[r²SCAN] NaSrCo2F7 (space group Imma): total magnetic moment per atom = 0.00 μB/atom
[PBEsol] Ca2Cr2O5 (space group Pbam), -2% biaxial strain in the (001) plane (remark: not the ground state): total magnetic moment per atom = 0.66 μB/atom
[PBEsol] NiGaAs (space group F-43m), on the lattice of NiSiAs: total magnetic moment per atom = 0.00 μB/atom
[r²SCAN] CuFe2Co2Ni7 (space group P-4m2): total magnetic moment per atom = 1.19 μB/atom
[vdW-DF2] FeAlF5 (space group Immm): total magnetic moment per atom = 0.57 μB/atom
[PBE+D3(BJ)] V2WMoS8 (space group P-6m2): total magnetic moment per atom = 0.13 μB/atom
[PBEsol] VS2, 2D sheet, in the NbS2 lattice: total magnetic moment per atom = 0.27 μB/atom
[MS2] FeB-type MnB (space group Pnma): total magnetic moment per atom = 0.95 μB/atom [expt.: saturation moment per atom = 0.96 μB]
[PBE] Ni2AlFe (space group P4/mmm), +3% [001] uniaxial strain, lateral dimensions fixed: total magnetic moment per atom = 0.85 μB/atom
[revPBE] Fe2CoGa (space group P4/mmm): total magnetic moment per atom = 1.53 μB/atom [expt.: Fe2CoGa (L2_1, Fm-3m): saturation moment per atom = 1.27 μB]
[PBE+U] SrLa2Fe2O7 (space group I4mm): total magnetic moment per atom = 0.00 μB/atom
[PBEsol] Mn3PtN (space group R-3m), +1% biaxial strain in the (10-10) plane: total magnetic moment per atom = 0.00 μB/atom
[LDA] K2CrF4 (space group Fmmm) (remark: not the ground state): total magnetic moment per atom = 0.00 μB/atom
[PBEsol] NiVAs2 (space group Pmn21), +0.8% strain applied along the [100] axis: total magnetic moment per atom = 0.21 μB/atom
[r²SCAN] face-centered cubic Co, biaxially strained by +1% in the (110) plane: total magnetic moment per atom = 1.87 μB/atom [expt.: unstrained Co (fcc, Fm-3m): saturation moment per atom = 1.7 μB (bulk phase value)]
[AM05] FePtNi2 (space group Pmmm), biaxially strained by -2.4% in the (001) plane: total magnetic moment per atom = 1.05 μB/atom
[WC] TiNiAl2 (space group I4/mmm): total magnetic moment per atom = 0.20 μB/atom
[PBE] TiMnGe (space group Ima2): total magnetic moment per atom = 0.42 μB/atom
[r2SCAN+rVV10] MnCoB2 (space group Pmn21): total magnetic moment per atom = 0.54 μB/atom [expt.: Co0.5Mn0.5B (alloy, Pnma): saturation moment per atom = 0.4245 μB (VSM)]
[PBE] MnFePd3Ni3 (space group P4mm): total magnetic moment per atom = 1.19 μB/atom
[WC] MnFe3Ni3Co (space group Pmm2), at 3 gigapascals: total magnetic moment per atom = 1.74 μB/atom
[r²SCAN] RuCo5 (space group C2/m): total magnetic moment per atom = 1.65 μB/atom
[PBE] K2FeCoSe4 (space group C2), biaxially strained by +1.2% in the (001) plane: total magnetic moment per atom = 0.13 μB/atom
[LAK] Cr4C3N (space group Pm-3m), in the Nb4C3N lattice: total magnetic moment per atom = 1.13 μB/atom
[PBEsol] CeAg2P2 (space group P4/nmm): total magnetic moment per atom = 0.17 μB/atom
[rev-vdW-DF2] FeVN2Cl2 (space group P-6m2), +2% [1-100] uniaxial strain, lateral dimensions fixed: total magnetic moment per atom = 0.75 μB/atom
[PBE] MnFeNi2 (space group C2/m), +1% uniaxial strain along [100] (remark: not the ground state): total magnetic moment per atom = 1.38 μB/atom
[r2SCAN+rVV10] Sr2MnFeO6 (space group P4/mmm), [110], [001] shear strain component = +2.25%: total magnetic moment per atom = 0.70 μB/atom
[PBE] PbSrRu2O6 (space group P4mm): total magnetic moment per atom = 0.32 μB/atom
[PBE] Mn3Ni3Ge2 (space group R-3m): total magnetic moment per atom = 0.74 μB/atom
[WC] NiBrI, 2D sheet, in the NiClI lattice: total magnetic moment per atom = 0.66 μB/atom
[PBEsol] NaLiFe2Sb2 (space group P4mm): total magnetic moment per atom = 0.77 μB/atom